{"formula": "ditantalum silicide (Ta2Si)", "sg": "#140", "case": "pH: 7", "xc": "a Pourbaix diagram (r2SCAN, with tabulated energies of ions and oxides)", "driving force to decompose in water at pH 7 and 1.23 V [eV per atom]": 8.99, "share of its atoms other than O and H that dissolve or leave as gas at pH 7 and 1.23 V [%]": 33, "volume of the solids with oxygen that it turns into at pH 7 and 1.23 V, over its own": 1.7}
{"formula": "CaMnSiO4", "sg": "#62", "case": "pH: 7", "xc": "a Pourbaix diagram (r2SCAN+U, with tabulated energies of ions and oxides)", "driving force to decompose in water at pH 7 and 1.23 V [eV per atom]": 0.23, "share of its atoms other than O and H that dissolve or leave as gas at pH 7 and 1.23 V [%]": 67, "volume of the solids with oxygen that it turns into at pH 7 and 1.23 V, over its own": 0.3}
{"formula": "TiTa5C6", "sg": "#12", "case": "pH: 7", "xc": "a Pourbaix diagram (r2SCAN, with tabulated energies of ions and oxides)", "driving force to decompose in water at pH 7 and 1.23 V [eV per atom]": 6.32, "share of its atoms other than O and H that dissolve or leave as gas at pH 7 and 1.23 V [%]": 50, "volume of the solids with oxygen that it turns into at pH 7 and 1.23 V, over its own": 1.8}
{"formula": "Mn5Co6Al", "sg": "#65", "case": "pH: 7", "xc": "a Pourbaix diagram (r2SCAN, with tabulated energies of ions and oxides)", "driving force to decompose in water at pH 7 and 1.23 V [eV per atom]": 3.89, "share of its atoms other than O and H that dissolve or leave as gas at pH 7 and 1.23 V [%]": 0.00, "volume of the solids with oxygen that it turns into at pH 7 and 1.23 V, over its own": 2.5}
{"formula": "CaY2O2", "sg": "#139", "case": "pH: 7", "xc": "a Pourbaix diagram (r2SCAN+rVV10, with tabulated energies of ions and oxides)", "driving force to decompose in water at pH 7 and 1.23 V [eV per atom]": 3.07, "share of its atoms other than O and H that dissolve or leave as gas at pH 7 and 1.23 V [%]": 100, "volume of the solids with oxygen that it turns into at pH 7 and 1.23 V, over its own": 0.0}
{"formula": "In2BiAs", "sg": "#115", "case": "pH: 7", "xc": "a Pourbaix diagram (r2SCAN+rVV10, with tabulated energies of ions and oxides)", "driving force to decompose in water at pH 7 and 1.23 V [eV per atom]": 4.05, "share of its atoms other than O and H that dissolve or leave as gas at pH 7 and 1.23 V [%]": 0.00, "volume of the solids with oxygen that it turns into at pH 7 and 1.23 V, over its own": 1.5}
{"formula": "Y4SbSe3", "sg": "#139", "case": "pH: 7", "xc": "a Pourbaix diagram (r2SCAN, with tabulated energies of ions and oxides)", "driving force to decompose in water at pH 7 and 1.23 V [eV per atom]": 5.00, "share of its atoms other than O and H that dissolve or leave as gas at pH 7 and 1.23 V [%]": 75, "volume of the solids with oxygen that it turns into at pH 7 and 1.23 V, over its own": 0.4}
{"formula": "SrIr4B4", "sg": "#86", "case": "pH: 7", "xc": "a Pourbaix diagram (r2SCAN, with tabulated energies of ions and oxides)", "driving force to decompose in water at pH 7 and 1.23 V [eV per atom]": 4.21, "share of its atoms other than O and H that dissolve or leave as gas at pH 7 and 1.23 V [%]": 56, "volume of the solids with oxygen that it turns into at pH 7 and 1.23 V, over its own": 1.1}
{"formula": "scheelite-type BaMoO4", "sg": "I41/a", "case": "pH: 7", "xc": "a Pourbaix diagram (r2SCAN, with tabulated energies of ions and oxides)", "driving force to decompose in water at pH 7 and 1.23 V [eV per atom]": 0.02, "share of its atoms other than O and H that dissolve or leave as gas at pH 7 and 1.23 V [%]": 100, "volume of the solids with oxygen that it turns into at pH 7 and 1.23 V, over its own": 0.0}
{"formula": "Sr2Cu2CoO2Se2", "sg": "#139", "case": "pH: 7", "xc": "a Pourbaix diagram (r2SCAN+rVV10, with tabulated energies of ions and oxides)", "driving force to decompose in water at pH 7 and 1.23 V [eV per atom]": 1.57, "share of its atoms other than O and H that dissolve or leave as gas at pH 7 and 1.23 V [%]": 57, "volume of the solids with oxygen that it turns into at pH 7 and 1.23 V, over its own": 0.4}
{"formula": "ZrTa2C3", "sg": "#164", "case": "pH: 7", "xc": "a Pourbaix diagram (r2SCAN, with tabulated energies of ions and oxides)", "driving force to decompose in water at pH 7 and 1.23 V [eV per atom]": 6.48, "share of its atoms other than O and H that dissolve or leave as gas at pH 7 and 1.23 V [%]": 50, "volume of the solids with oxygen that it turns into at pH 7 and 1.23 V, over its own": 1.7}
{"formula": "Cs4IrO4", "sg": "#12", "case": "pH: 7", "xc": "a Pourbaix diagram (r2SCAN, with tabulated energies of ions and oxides)", "driving force to decompose in water at pH 7 and 1.23 V [eV per atom]": 0.87, "share of its atoms other than O and H that dissolve or leave as gas at pH 7 and 1.23 V [%]": 80, "volume of the solids with oxygen that it turns into at pH 7 and 1.23 V, over its own": 0.1}
{"formula": "ScTi2O5", "sg": "#15", "case": "pH: 7", "xc": "a Pourbaix diagram (r2SCAN, with tabulated energies of ions and oxides)", "driving force to decompose in water at pH 7 and 1.23 V [eV per atom]": 0.25, "share of its atoms other than O and H that dissolve or leave as gas at pH 7 and 1.23 V [%]": 0.00, "volume of the solids with oxygen that it turns into at pH 7 and 1.23 V, over its own": 1.1}
{"formula": "Sc2HfN3", "sg": "#71", "case": "pH: 7", "xc": "a Pourbaix diagram (r2SCAN, with tabulated energies of ions and oxides)", "driving force to decompose in water at pH 7 and 1.23 V [eV per atom]": 3.40, "share of its atoms other than O and H that dissolve or leave as gas at pH 7 and 1.23 V [%]": 50, "volume of the solids with oxygen that it turns into at pH 7 and 1.23 V, over its own": 1.4}
{"formula": "Sc4ZnS2", "sg": "#63", "case": "pH: 7", "xc": "a Pourbaix diagram (r2SCAN, with tabulated energies of ions and oxides)", "driving force to decompose in water at pH 7 and 1.23 V [eV per atom]": 6.39, "share of its atoms other than O and H that dissolve or leave as gas at pH 7 and 1.23 V [%]": 43, "volume of the solids with oxygen that it turns into at pH 7 and 1.23 V, over its own": 0.9}
{"formula": "Fe2Co3Al", "sg": "#164", "case": "pH: 7", "xc": "a Pourbaix diagram (r2SCAN, with tabulated energies of ions and oxides)", "driving force to decompose in water at pH 7 and 1.23 V [eV per atom]": 3.71, "share of its atoms other than O and H that dissolve or leave as gas at pH 7 and 1.23 V [%]": 0.00, "volume of the solids with oxygen that it turns into at pH 7 and 1.23 V, over its own": 2.7}
{"formula": "V2Mn3Al", "sg": "#164", "case": "pH: 7", "xc": "a Pourbaix diagram (r2SCAN, with tabulated energies of ions and oxides)", "driving force to decompose in water at pH 7 and 1.23 V [eV per atom]": 6.03, "share of its atoms other than O and H that dissolve or leave as gas at pH 7 and 1.23 V [%]": 25, "volume of the solids with oxygen that it turns into at pH 7 and 1.23 V, over its own": 1.9}
{"formula": "Mg2Pd3In3", "sg": "#166", "case": "pH: 7", "xc": "a Pourbaix diagram (r2SCAN, with tabulated energies of ions and oxides)", "driving force to decompose in water at pH 7 and 1.23 V [eV per atom]": 3.11, "share of its atoms other than O and H that dissolve or leave as gas at pH 7 and 1.23 V [%]": 25, "volume of the solids with oxygen that it turns into at pH 7 and 1.23 V, over its own": 1.7}
{"formula": "Ta2Mn", "sg": "#139", "case": "pH: 7", "xc": "a Pourbaix diagram (r2SCAN, with tabulated energies of ions and oxides)", "driving force to decompose in water at pH 7 and 1.23 V [eV per atom]": 8.14, "share of its atoms other than O and H that dissolve or leave as gas at pH 7 and 1.23 V [%]": 0.00, "volume of the solids with oxygen that it turns into at pH 7 and 1.23 V, over its own": 2.4}
{"formula": "L12 FeNi3", "case": "pH: 7", "xc": "a Pourbaix diagram (r2SCAN, with tabulated energies of ions and oxides)", "driving force to decompose in water at pH 7 and 1.23 V [eV per atom]": 2.68, "share of its atoms other than O and H that dissolve or leave as gas at pH 7 and 1.23 V [%]": 62, "volume of the solids with oxygen that it turns into at pH 7 and 1.23 V, over its own": 0.8}
{"formula": "HfVP", "sg": "#62", "case": "pH: 7", "xc": "a Pourbaix diagram (r2SCAN, with tabulated energies of ions and oxides)", "driving force to decompose in water at pH 7 and 1.23 V [eV per atom]": 8.06, "share of its atoms other than O and H that dissolve or leave as gas at pH 7 and 1.23 V [%]": 67, "volume of the solids with oxygen that it turns into at pH 7 and 1.23 V, over its own": 0.8}
{"formula": "Rb2PdF5", "sg": "#123", "case": "pH: 7", "xc": "a Pourbaix diagram (r2SCAN, with tabulated energies of ions and oxides)", "driving force to decompose in water at pH 7 and 1.23 V [eV per atom]": 0.49, "share of its atoms other than O and H that dissolve or leave as gas at pH 7 and 1.23 V [%]": 88, "volume of the solids with oxygen that it turns into at pH 7 and 1.23 V, over its own": 0.2}